Computed values

Ti4Ni2O (Fd-3m) was studied in optB86b-vdW, where its lattice constant a equals 11.241 Å. In experiments on it, a = 11.3 Å (E9_3). Within B3LYP, SbSBr (Pnma) (remark: it relaxed far from the starting structure) is found to have a mean atomic volume of 38 Å³/atom. Measurements on it find a volume of 26.18 Å³/atom (diffraction). rock-salt LaSb (Fm-3m) was studied in rev-vdW-DF2, where its mean atomic volume equals 34 Å³/atom. Experimentally, LaSb (Fm-3m) has a volume of 33.93 Å³/atom (diffraction). Na₂W₂O₇ (disodium ditungstate) (Cmce) was studied in PBE0, where its computed minimum direct energy gap equals 6.33 eV.